Simulation summary

## WSb2O6 [C2/m]
G₀W₀@r2SCAN results
calculated E_g^G₀W₀: 3.08 eV
measured: WSb2O6 (P-1): band gap 2.42 eV (nanostructure, UV-vis absorption edge of a suspension)

## åkermanite (dicalcium magnesium disilicate)
G₀W₀@r2SCAN results
calculated E_g^G₀W₀: 7.72 eV
measured: optical gap 7.0 eV (roughly, between 10 K and room temperature, from the excitation spectra of Eu²⁺)

## MgZn2Se3 [Cc]
G₀W₀@r2SCAN results
calculated E_g^G₀W₀: 3.32 eV

## K2HoF5 [Pnma]
G₀W₀@r2SCAN results
remark: 4f levels left out
calculated E_g^G₀W₀: 11.62 eV

## IrF3 [R-3c]
G₀W₀@r2SCAN results
calculated E_g^G₀W₀: 3.51 eV

## As4Te3Se3 [Cm]
G₀W₀@r2SCAN results
calculated E_g^G₀W₀: 0.54 eV
measured: As2Se1.5Te1.5 (alloy, amorphous): optical gap 0.94 eV (optical absorption edge)

## InAl2N3 [P63mc]
G₀W₀@r2SCAN results
calculated E_g^G₀W₀: 2.80 eV

## β-hafnium molybdate
G₀W₀@r2SCAN results
calculated E_g^G₀W₀: 4.83 eV